silicon(IV) sulfide (space group P3$_2$21), at 4.5 GPa; r²SCAN+D3(BJ)-ATM (remark: without LO-TO splitting); highest optical phonon frequency at Γ: 572 cm^-1 [measured: SiS2 (bulk chain structure of edge-sharing tetrahedra, Ibam) at ambient pressure: highest zone-centre phonon 630 cm⁻¹ (Raman)]
rock-salt PbTe (space group Fm-3m); DFT (PBEsol) (remark: doubtful); orientationally averaged electronic relative permittivity ε$_r$,∞: 29.96; mean long-wavelength refractive index: 5.473 [measured: electronic permittivity 34.3 (NaCl type, 8e+18 carriers per cm³, 300 K, p-type, Drude fit, infrared reflectivity), refractive index 5.7 (rock salt, 300 K)]